DFT results

Q: What does PET-MAD (on structures that it relaxed, not DFT) give for the ZrNiP (10-12) surface (P6<sub>3</sub>/mmc)?
A: The activation energy for dissociative chemisorption of NH<sub>3</sub>(g) (ML potential energies and geometries) is 0.00 eV and the NH<sub>3</sub> dissociation barrier from the adsorbed state, with energies and relaxed structures from a machine-learned interatomic potential is 0.78 eV.

Q: What does DFT (r2SCAN) give for NiCu<sub>2</sub>Be<sub>3</sub> (P-3m1)?
A: The E<sub>form</sub> is -0.21 eV atom⁻¹.

Task: estimate the r2SCAN+rVV10 result for Cs<sub>3</sub>Sn<sub>2</sub>Br<sub>9</sub> (P3m1).
Answer: average volume per atom 35.9 Å³/atom

Q: What does r2SCAN+rVV10 give for cubic PbZrO<sub>3</sub> (Pm-3m)?
A: The average volume per atom is 14.3 Å³/atom.
Measurements on PbZrO3 (Pbam) find a volume of 14.25 Å³/atom (300 K, diffraction).

Task: estimate the an estimate of Eu²⁺'s light (r2SCAN+U ΔSCF and a learned potential's force constants, scaled to measurement) result for Ca<sub>5</sub>Si<sub>2</sub>N<sub>6</sub> (C2/c).
Answer: estimated Eu²⁺ 5d–4f emission energy 0.87 eV

Q: What does HSE06, with the vacuum from r2SCAN+rVV10 give for the (100) tetragonal K₂ZnGeS₄ surface (#82)?
A: The HSE06 ionization potential is 6.44 eV and the electron affinity χ of the lowest-energy surface calculated with HSE06 is 2.81 eV.

Task: estimate the hybrid DFT (HSE06) result for NaTaTe<sub>2</sub> (P31m).
Answer: calculated energy band gap 0.85 eV

Task: estimate the r2SCAN+D4 result for the CdGe<sub>2</sub>I<sub>6</sub> (0001) surface (P-31m).
Answer: specific surface energy 0.08 J/m2

Task: estimate the DFT (r2SCAN) result for scheelite-type SrMoO<sub>4</sub> (I4<sub>1</sub>/a).
Answer: calculated minimum vertical gap between the valence and conduction bands 4.16 eV

Q: What does DFT (r2SCAN) give for delafossite CuScO<sub>2</sub> (R-3m)?
A: The density ρ is 4.59 g/cm^3, the energy relative to competing phases is 12 meV/atom and the cohesive energy per atom is 5.99 eV atom⁻¹.

Q: What does DFT-PBE give for PdIn (Pm-3m)?
A: The density ρ is 10.17 g/cm^3, the energy relative to competing phases is 13 meV/atom, the cohesive energy per atom is 3.50 eV atom⁻¹ and the electronic DOS g(E<sub>F</sub>) is 0.40 per eV per atom.

Task: estimate the DFT (r2SCAN) result for naldrettite (Pd<sub>2</sub>Sb).
Answer: magnetization M 0.00 Bohr magnetons per atom

Q: What does DFT (r2SCAN) give for LaY<sub>2</sub>Pd (Pnma)?
A: The E<sub>form</sub> is -0.46 eV atom⁻¹.

Q: What does r2SCAN+rVV10 give for RbSb<sub>4</sub>O<sub>6</sub>I (P6/mmm)?
A: The E<sub>form</sub> is -1.45 eV atom⁻¹.

Q: What does DFT (r2SCAN) give for a neutral Ag vacancy in delafossite AgScO2 (R-3m) (Ag-rich)?
A: The defect formation energy is 1.77 eV.

Q: What does r2SCAN+rVV10 give for CsTl<sub>3</sub>Cl<sub>4</sub> (Im-3m)?
A: The magnetization M is 0.00 Bohr magnetons per atom.